Simulation summary

* Y5NbMo2O16 (P2/c): HSE06 hybrid DFT calculated minimum direct energy gap 2.89 eV
* Mg2Si5N8 (Cc, monoclinic): HSE06 hybrid DFT calculated band gap Eg 4.69 eV
* Pa2Fe3Co (Pmna, orthorhombic): r2SCAN, for the best-conducting or the mean polarisation (remark: above a zero of ε1 at 0.42 eV that is too damped to count) energy of the lowest-lying plasmon mode for the most conducting or the mean polarization 15.76 eV
* TiMoC2 (I41/amd, tetragonal): DFT (PBEsol) incompressibility 321 GPa
* OsSi2 (C2/m): DFT (PBEsol) G 139 GPa, E-modulus 345 GPa
* CuGaGeTe4 (I-4, tetragonal), temperature: 600, bands: hse06, carriers: electrons, doping: 19: strained cells' stresses (r2SCAN) longitudinal modulus M passed to AMSET 63 GPa
* cobalt sulfarsenide (Pbca, orthorhombic): r2SCAN meta-GGA G 114 GPa, E-modulus 271 GPa
* CaCu2O3 (Cmmm): HSEsol highest magnetic moment on any atom 0.66 μ_B, Js 0.00 T, energy of the lowest non-ferromagnetic order relative to the ferromagnetic state -161 meV per magnetic atom; vs experimental value: CaCu2O3 (orthorhombic pseudo-ladder, Pmmn): ordered moment = 0.2 μB (single crystal, for Cu, neutron diffraction)